Au1 Cs3 Si4 (1 1 0) [Pmmn]
functional: DFT (r2SCAN)
γ$_{surf}$: 0.2 J m-2

In1 Sb1 Te4 [C2/m]
functional: r2SCAN+rVV10
density: 6.67 g cm⁻³
formation energy with respect to competing phases: 94 meV per atom
cohesive energy: 2.69 eV/atom
total DOS at the Fermi energy: 0.53 per eV per atom

Ag2 Cd1 Ge1 Se2 Te2 (1 1 0) [C2]
functional: DFT (r2SCAN)
γ$_{surf}$: 0.3 J m-2

MgNi2Si2 [Cmcm], (113) surface, no spin
functional: DFT (r2SCAN)
E$_{vac}$ − E$_F$: 4.3 eV

Ag1 S2 Y4 [R$\bar{3}$m]
functional: DFT (r2SCAN)
G: 29 GPa
Young's modulus: 77 GPa

β-gallium(III) selenide
functional: DFT (r2SCAN)
volume: 25 Å3/atom
expt.: volume 24.56 Å³/atom (diffraction)

CaGeO3 wollastonite [P-1], (10-1) surface
functional: DFT (r2SCAN)
valence band maximum below the vacuum level: 6.0 eV

ordered In$_{0.5}$Ga$_{0.5}$O [R$\bar{3}$m]
functional: DFT (r2SCAN)
G: 83 GPa
Young's modulus: 211 GPa

Al3 As1 Cr4 Mg4 S16 [P2/m]
functional: DFT (r2SCAN)
bulk modulus K: 85 GPa

Hg7 Te16 Tl16 W1 [Cm]
functional: r2SCAN+rVV10
computed E$_{gap}$: 0.5 eV

Mg26 Ni1 Se27 [Fm$\bar{3}$m]
functional: B3LYP
remark: the magnetic order is undecided
net magnetic moment μ: 0.0 Bohr magnetons per atom

Sb3 Si1 Zr5 (10$\bar{1}$0) [P6$_3$/mcm]
functional: r2SCAN+rVV10
γ$_{surf}$: 1.4 J m-2

Cd1 Ti2 [I4/mmm]
functional: DFT (r2SCAN)
G: 39 GPa
Young's modulus: 102 GPa

Sc3AsTe2 [C2/m], (10-1) surface
functional: r2SCAN+rVV10
γ$_{surf}$: 0.7 J m-2

LiMgIn [P63/mmc]
functional: DFT (r2SCAN)
net magnetic moment μ: 0.0 Bohr magnetons per atom

Ge4 Pd3 (11$\bar{2}$0) [R$\bar{3}$m]
functional: RPA, on RPBE's structures
adsorption energy ΔE$_{ads}$ of H at the random-phase approximation (RPA) level: -0.03 eV

ZrVC2 [R-3m]
functional: DFT (r2SCAN)
ΔE$_f$: -0.7 eV/atom

Ta7Nb8C16Po [P-1]
functional: DFT (r2SCAN)
density: 10.89 g cm⁻³
formation energy with respect to competing phases: 233 meV per atom
cohesive energy: 7.63 eV/atom
total DOS at the Fermi energy: 0.30 per eV per atom

PbB4O7 [Pmn21]
functional: hybrid DFT (HSE06)
computed smallest direct gap: 6.32 eV
computed E$_{gap}$ with SO coupling: 5.06 eV

Hf3 Se2 (0 0 1) [I4/mmm]
functional: r2SCAN+rVV10
γ$_{surf}$: 0.3 J m-2

Al1 Sb1 Te1 Zn1 [Pmn2$_1$]
functional: DD-r2SCANH with spin-orbit coupling
DD-r2SCANH minimum direct gap minus fundamental gap: 0.04 eV

niobium trialuminide (NbAl$_3$) [Pm$\bar{3}$m]
functional: DFT (r2SCAN)
bulk modulus K: 134 GPa

Cd1 Te3 Zn2 [Cc]
functional: hybrid DFT (HSE06)
computed smallest direct gap: 1.89 eV
computed E$_{gap}$ with SO coupling: 1.59 eV
density: 5.59 g cm⁻³
formation energy with respect to competing phases: 6 meV per atom

Ir3 Zn5 [Cmmm], vacancy: Ir1
functional: r2SCAN, with the LDA for the positron, unrelaxed
remark: may be much too long
positron lifetime with Ir1 missing: 218 ps